Simulation summary

LiMgN (space group Pnma) was studied in PBEsol, where its V/N equals 10 Å^3/atom.
Within GFN1-xTB (tight binding), SnGe3 (space group No. 122) is found to have a V/N of 19 Å^3/atom.
ZrCo6Ge6 (space group No. 191) was studied in PBE, where its V/N equals 13 Å^3/atom. In the lab, it shows a volume of 13.32 Å³/atom (diffraction).
Within Stillinger-Weber (force field), Cd6SeSTe4 (space group No. 8) is found to have a V/N of 31 Å^3/atom.
W2S3Te (space group No. 31) was studied in r2SCAN+D3(BJ), where its V/N equals 20 Å^3/atom.
Pb2SeTe (space group No. 26) was studied in CHGNet 0.3.0 (machine-learned potential), where its V/N equals 34 Å^3/atom.
tsumgallite (HGaO2) was studied in MACE-MPA-0 (machine-learned potential), where its V/N equals 9 Å^3/atom. As measured, it has a volume of 8.21 Å³/atom (303 K, diffraction).
Within MACE-MPA-0 (machine-learned potential), SbAs3Ta4O16 (space group No. 3) is found to have a V/N of 14 Å^3/atom.
WSSe (space group No. 44) was studied in PET-OMAD-S+D3(BJ) (machine-learned potential), where its V/N equals 18 Å^3/atom.
SnP (space group I4mm) was studied in PET-OMAD-S (machine-learned potential), where its V/N equals 22 Å^3/atom.
Within PBE, SnHf3O8 (space group Immm) is found to have a V/N of 13 Å^3/atom.
Zr2SiGeO8 (space group No. 82) was studied in PET-MAD-S 1.6 (machine-learned potential), where its V/N equals 10 Å^3/atom.
In2GaAlO6 (space group R3) was studied in SevenNet-l3i5 (machine-learned potential), where its V/N equals 11 Å^3/atom.
Within PET-MAD-S 1.6 (machine-learned potential), wurtzite AlN (space group P63mc) is found to have a V/N of 10 Å^3/atom. Measurements on AlN (P63mc) find a volume of 10.43 Å³/atom (diffraction).
Within SevenNet-0 (machine-learned potential), zirconium titanate (ZrTiO4) (space group No. 88) is found to have a V/N of 11 Å^3/atom.
MoWO6 (space group No. 99) was studied in PW91, where its V/N equals 14 Å^3/atom.